How well do first-principles methods describe Cr3B7O13Cl (F-43c)?

Volume: experiment: 9.30 Å³/atom (diffraction) | calculated: r²SCAN+U 9.26 Å³/atom